| Crystal | Space group | Case | experiment | Method | Remark | Result |
|---|---|---|---|---|---|---|
| C4N5S3 | P-1 | at 6 GPa | - | BEEF-vdW | - | calculated energy band gap 0.00 eV |
| Hf3CrSe8 | P-3m1 | - | - | r2SCAN+rVV10 | - | density of states within about 0.4 eV of the Fermi energy 0.321 states/eV per atom; spin polarization ratio near the Fermi energy 32.68 %; maximum local spin moment 3.014 μ_B |
| lanthanum arsenate | I4_1/amd | biaxially strained by -3% in the (001) plane | - | MACE-MPA-0+D3(BJ) (machine-learned potential) | - | mean atomic volume 14.6 A^3/atom |
| Cu2Pt3Fe | P4/mmm | - | - | DFT (r2SCAN) | - | calculated energy band gap 0.00 eV |
| cubic spinel germanium nitride | - | biaxially strained by -1.6% in the (110) plane | - | DFT-PBEsol | - | harmonic average of the effective mass of holes over crystal directions 0.892 m₀; median energy of optical transitions 7.839 eV; energy relative to the unstrained structure 9.416 meV/atom; half-trace of the in-plane stress tensor (compression negative) -9.368 GPa |
| GeSeS | P-4m2 | - | - | r2SCAN+D3(BJ) | - | mean atomic volume 23.8 A^3/atom |
| cubic double perovskite TaBiBa2O6 | - | - | - | TPSS | - | CBM effective mass 0.70 m₀ |
| VMnInF6 | P312 | under uniaxial strain of -2.4% in the [11-20] direction | - | PBEsol+U | - | net spin moment 0.78 μB/atom |
| alpha-TeVO4 | - | biaxially strained by +1.5% in the (100) plane | unstrained TeVO4 (P21/c): volume = 13.41 Å³/atom (diffraction) | PET-OMat-S+D3(BJ) (machine-learned potential) | - | mean atomic volume 13.0 A^3/atom |
| Y3Al9N2 | P-3m1 | - | - | SevenNet-l3i5 (machine-learned potential) | - | bulk modulus B0 47 GPa |
| Ti2SnSSe5 | P3m1 | - | - | r2SCAN+rVV10 | - | ρ_calc 5.107 g/cc; average nearest-neighbor distance ⟨dNN⟩ 2.578 Å; length of lattice vector a 3.635 Å; cell length c 18.23 Å; ⟨dNN⟩ (Sn site, 6-fold coordination) 2.663 Å |
| Zn5Au2Pd | I4/mmm | under 12 GPa | - | DFT (LDA) | - | density of states within about 0.2 eV of the Fermi energy 0.204 states/eV per atom |
| AgInTeS | I212121 | -2% uniaxial strain along [100] | - | HSE06@PBE | - | calculated minimum direct band gap 1.022 eV |
| MnPd6In | P4/mmm | - | - | WC | - | net spin moment 0.51 μB/atom |
| NaCl-type barium sulfide | - | (111) in-plane biaxial strain of +2.4%, no out-of-plane cell relaxation | unstrained BaS (Fm-3m): band gap = 3.81 eV (an indirect gap, at an unstated temperature) | r2SCAN0 | - | calculated energy band gap 4.01 eV |
| Ag6Au | R-3m | - | - | AM05 | - | calculated energy band gap 0.00 eV |
| Ga4AgCuNi6 | I4/mmm | biaxially strained by +1% in the (100) plane | - | PET-MAD-S 1.6 (machine-learned potential) | - | mean atomic volume 12.2 A^3/atom |
| BiAg3Se4 | C2/m | - | - | PET-OMAD-S (machine-learned potential) | - | lowest ω_opt(Γ) (< 0 if imaginary) 28.76 1/cm |
| Ti3SnO8 | P2 | - | - | DFT-PBEsol | - | CBM effective mass 1.50 m₀ |
| SnAg4 | R-3m | - | - | DFT (r2SCAN) | - | density of states within about 0.2 eV of the Fermi energy 0.260 states/eV per atom |
| TlLiKAs | R3m | - | - | MVS | - | CBM effective mass 0.36 m₀ |
| NiPt3 | P4/mmm | uniaxial strain ∥ [001]: +1.6%, transverse dimensions constant | - | AM05 | - | density of states within about 0.2 eV of the Fermi energy 1.569 states/eV per atom; average Fermi velocity 3.154 10⁵ m/s; spin polarization ratio near the Fermi energy -26.61 %; maximum local spin moment 0.782 μ_B |
| Pt7Mn | I4/mmm | - | - | DFT (r2SCAN) | - | density of states within about 0.4 eV of the Fermi energy 1.033 states/eV per atom; maximum local spin moment 4.138 μ_B |
| Fe2PtPd | Pmmm | - | - | PBEsol+DMFT | - | calculated energy band gap 0.00 eV |
| PtZr2S6 | P-3m1 | - | - | HSE06+D3(BJ) | - | calculated energy band gap 0.90 eV |
| AlPd2Mn | P4/mmm | - | AlPd2Mn (phase not stated): ordered moment = 4.4 μB (for Mn, disordered, neutron diffraction) | DFT (LDA) | not the ground state | density of states within about 0.2 eV of the Fermi energy 0.499 states/eV per atom; average Fermi velocity 3.424 10⁵ m/s; spin polarization ratio near the Fermi energy -65.21 %; maximum local spin moment 3.653 μ_B |
| Al2Co3Si | P4/mmm | ↑↓↑↓ spin stacking of (110) planes | - | DFT-PBEsol | - | ρ_calc 6.531 g/cc; average nearest-neighbor distance ⟨dNN⟩ 2.390 Å |
| InPt3Mg4 | P4/mmm | - | - | DFT (LDA) | - | density of states within about 0.2 eV of the Fermi energy 0.318 states/eV per atom |
| CdBa2As2 | Ibam | - | - | MS0 | - | harmonic average of the effective mass of holes over crystal directions 0.514 m₀ |
| GaKSiS4 | I-4 | I-4 ordered phase, 100% dissimilar pairs | - | DFT-PBEsol | - | mean atomic volume 24.5 A^3/atom |
| NbPbNO2 | P4/mmm | - | - | DFT (r2SCAN) | doubtful: the gap is so narrow that the bands may be inverted | harmonic average of the effective mass of holes over crystal directions 0.339 m₀ |
| Mo2S3Te | - | atomically thin sheet | - | evGW0@r2SCAN | - | calculated minimum direct band gap 2.386 eV |